Simulation summary

Ca3YLu2Ni6 (Cmmm); r²SCAN; volume: 19 Å³/atom
C2CsKPd (P3m1); GGA-PBEsol; volume: 26 Å³/atom
AgCd (P4/mmm); r2SCAN+D3(BJ)-ATM; volume: 18 Å³/atom; vs experiment: AgCd (Pm-3m): volume = 18.46 Å³/atom (diffraction)
Ta2Li (P21/m), at 15 GPa; LDA; volume: 15 Å³/atom
BaHf2O6Pb (Imm2); PET-OMAD-S (machine-learned potential); volume: 14 Å³/atom
N3Ti4 (Cmmm), [010] axis strained uniaxially by -2.25%; GGA-PBEsol; volume: 10 Å³/atom
Fe2Ge2La (I4/mmm); rev-vdW-DF2; volume: 17 Å³/atom
B3NP2 (Imm2), [010] axis strained uniaxially by +1.5%; GGA-PBEsol; volume: 10 Å³/atom
Pd2PtSn (P4/mmm); HSE12s; volume: 16 Å³/atom
Hg3SeSnTe3 (P4/mmm); HSEsol; volume: 27 Å³/atom
In5Mg2O2Y (I4/mmm); HSE06; volume: 23 Å³/atom
chalcopyrite BCuSe2, [110] axis strained uniaxially by -3%; r²SCAN; volume: 17 Å³/atom
AsAu2InS4 (P1), P = 6 GPa; r²SCAN; volume: 20 Å³/atom
Au2BaMgZn (I-4m2); HSE06; volume: 24 Å³/atom
Br2O2Sr2Zn (C2/m), biaxial ε_∥ = -0.5%, (100) plane; LDA; volume: 20 Å³/atom
In2GaAlN4 (R3m); PBE0+SOC; volume: 13 Å³/atom
Ag4Br5Na (I4/mmm); GGA-PBEsol; volume: 23 Å³/atom
CsNiO2Rb (Cmcm); GGA-PBEsol; volume: 24 Å³/atom
NbCuAg (P63/mmc); vdW-DF; volume: 16 Å³/atom
RaF2 (Fm-3m); GGA-PBEsol; volume: 21 Å³/atom; vs experiment: volume = 21.52 Å³/atom (diffraction)
IrMnTaTl (F-43m); r2SCAN+rVV10; volume: 16 Å³/atom
HI2K (R-3m); r2SCAN+D3(BJ); volume: 44 Å³/atom
In4N2PSb (P-4m2); GGA-PBEsol; volume: 22 Å³/atom
ScV4W (F-43m); HSE06; volume: 15 Å³/atom
AlCaGaS4 (P4/nbm); r2SCAN+rVV10+SOC; volume: 22 Å³/atom
FeSc (Pm-3m); GGA-PBEsol; volume: 15 Å³/atom
Mg2PbS2Se2Sn (Cm); r2SCAN+rVV10+SOC; volume: 23 Å³/atom
Ge4SiSn7 (P3m1), biaxial ε_∥ = +0.8%, (0001) plane; MACE-MPA-0 (machine-learned potential); volume: 30 Å³/atom
SrAu2Al (R-3m); GGA-PBEsol; volume: 23 Å³/atom
TaZr2 (P6/mmm); LDA; volume: 20 Å³/atom
Al2Mn (P4/mmm); r2SCAN-L; volume: 16 Å³/atom
indium(I) chloride (Cmcm); TM (remark: doubtful: it relaxed to a cell whose proportions differ from the given one's by over 8%); volume: 27 Å³/atom; vs experiment: InCl (P213): volume = 29.56 Å³/atom (diffraction)